Calculated properties

Calculations on WC-type MoN with LDA yield a lowest optical phonon at the zone centre (negative if imaginary) of 519.1 cm⁻¹.
Calculations on ZnSbI in Cmcm with vdW-DF3-opt2 (remark: without LO-TO splitting) yield a top optical phonon of 219 cm⁻¹.
With r2SCAN, we obtain for W3TiN4 in Pm an energy of formation of -0.54 eV per atom.
Calculations on ordered In0.4Al0.6P0.8As0.2 in Imm2 with PBEsol (remark: doubtful) yield a mean electron mass of 0.34 electron masses.
Calculations on L12 Au3Cu (uniaxial strain ∥ [111]: -1.5%) with HSE06 (remark: without LO-TO splitting) yield a top optical phonon of 158 cm⁻¹.
With PET-OMat-S+D3(BJ) (machine-learned potential), we obtain for InGaBP3 in P3m1 an elastic constant C44 of 13.99 GPa, a Poisson's ratio (Hill average) of 0.352, a Vickers hardness (empirical estimate) of 4.376 GPa, a longitudinal speed of sound in a polycrystal of 5.467 km/s, a transverse speed of sound in a polycrystal of 2.611 km/s and an elastic Debye temperature of 329.0 K.
Calculations on BP in P-6m2 (uniaxial [1-100] strain of -3%, laterally clamped) with r2SCAN+rVV10 yield a mean distance to the nearest neighbour of 1.809 Å, a shortest distance from P to its first shell of neighbours of 1.809 Å and a longest distance from P to its first shell of neighbours of 1.827 Å.
In the lab, MgSe (Fm-3m) shows an electronic permittivity of 5.9 (rock salt) and a refractive index of 2.44 (rock salt, at 589 nm). With PBEsol+D4, we obtain for rock-salt MgSe in Fm-3m a mean electronic relative permittivity of 6.668, a long-wavelength refractive index (mean over directions) of 2.582 and a birefringence (extraordinary less ordinary index) of 0.000.
Calculations on TiSn3S3Se5 in P3m1 with r2SCAN+D3(BJ) yield a hole mass (harmonic mean over directions) of 0.278 m_e, a shear modulus (Hill average) of 21.71 GPa, a Young's modulus (Hill average) of 53.87 GPa, an elastic constant C11 of 124.0 GPa and an elastic constant C12 of 31.59 GPa.
Calculations on ordered Ta0.75Nb0.25W0.5Mo0.5 in Pmm2 with PET-OMat-S (machine-learned potential) yield a shear modulus (Hill average) of 61.47 GPa, a Young's modulus (Hill average) of 169.1 GPa, a Poisson's ratio (Hill average) of 0.376, a longitudinal speed of sound in a polycrystal of 4.598 km/s, a transverse speed of sound in a polycrystal of 2.051 km/s and an elastic Debye temperature of 268.1 K.
With r2SCAN, we obtain for AuAsS2 in P-1 a transverse speed of sound in a polycrystal of 1.353 km/s and an elastic Debye temperature of 154.0 K.
Calculations on ordered Mg0.5Zn0.5S in R3m with r2SCAN yield a density of 3.034 g/cm³, a mean distance to the nearest neighbour of 2.361 Å, a lattice constant a of 3.901 Å, a lattice constant c of 19.17 Å and a mean distance from the S site to its 4 nearest neighbours of 2.391 Å.
With HSE06, we obtain for CsHf2N3 in P-3m1 a theoretical band gap of 2.02 eV.
With HSE06, we obtain for WMoCrC3 in P-6 an energy of formation of 0.10 eV per atom.
Calculations on CaAg5 in F-43m with HISS+SOC yield a volume of 20.6 Å³ per atom.
With AM05, we obtain for MoPtO4 in I41md (constrained to the MnPtO4 lattice) a density of states within about 0.4 eV of the Fermi level of 0.537 states/eV per atom.
When Bi4Se2S (laitakarite, R-3m) at ambient pressure is measured, a = 4.225, c = 39.93 Å and the density is 8.12 g/cm³. With r2SCAN+D3(BJ), we obtain for laitakarite (Bi4Se2S) (pressure: 3 GPa) a lattice constant a of 4.180 Å, a lattice constant c of 38.78 Å, a density of 8.710 g/cm³, a mean distance to the nearest neighbour of 2.902 Å, a shortest distance from Bi to its first shell of neighbours of 2.854 Å and a longest distance from Bi to its first shell of neighbours of 2.976 Å.
Calculations on HfZrInN in P-3m1 with MACE-MPA-0 (machine-learned potential) yield a shear modulus (Hill average) of 72.98 GPa, a Young's modulus (Hill average) of 187.7 GPa, an elastic constant C11 of 229.3 GPa, an elastic constant C12 of 85.34 GPa, an elastic constant C13 of 108.7 GPa and an elastic constant C33 of 260.1 GPa.
Calculations on K7TaO6 in R3 with OFR2 yield a mean electron mass of 0.55 electron masses.
With PBEsol, we obtain for Sc2InAl2N5 in I4mm an elastic constant C13 of 135.6 GPa, an elastic constant C33 of 344.5 GPa, an elastic constant C44 of 170.6 GPa, a Poisson's ratio (Hill average) of 0.215, a longitudinal speed of sound in a polycrystal of 8.805 km/s and a transverse speed of sound in a polycrystal of 5.305 km/s.
Experiment gives unstrained BaSi2 (P-3m1) a volume of 25.20 Å³/atom (diffraction). Calculations on cubic BaSi2 ((001)-plane biaxial strain: -1.2%) with SOGGA yield a volume of 24.0 Å³ per atom.
With r2SCAN, we obtain for NiCuTe in F-43m (pressure: 20 GPa) (remark: without LO-TO splitting) a top optical phonon of 282 cm⁻¹.
With HSE06, we obtain for Ga5AlP4As2 in P3m1 a theoretical smallest direct gap of 1.688 eV.
With HISS, we obtain for NiTeSe in P3m1 (constrained to the PdTeSe lattice) a density of states within about 0.2 eV of the Fermi level of 0.357 states/eV per atom and a mean Fermi velocity of 5.357 10⁵ m/s.
Calculations on Cs2TiF4Cl2 in C2/m (pressure: 3 GPa) with HSE06 yield a volume of 21.1 Å³ per atom.
Calculations on Ta4Nb3W in P4/mmm with r2SCAN yield a density of states within about 0.2 eV of the Fermi level of 1.226 states/eV per atom.
With HSE12s, we obtain for FrGaTe2 in P63/mmc a theoretical band gap of 0.44 eV.
Calculations on Mn2CdSi in P4/mmm with r2SCAN (remark: doubtful) yield an energy of formation of -0.03 eV per atom.
Calculations on LuYO3 in P21/m with r2SCAN yield a theoretical band gap of 2.69 eV.
Calculations on zinc-blende SiC ((110)-plane biaxial strain: +1%) with AM05 yield an energy relative to the unstrained cell of 3.509 meV/atom and a mean in-plane stress, positive in tension of 5.445 GPa.
Calculations on Pd2AgSb in Fm-3m with GAM yield a bulk modulus of 101 GPa.
With LDA, we obtain for TiCuAl2 in P4/mmm (constrained to the ScCuAl2 lattice) a lowest optical phonon at the zone centre (negative if imaginary) of 118.0 cm⁻¹.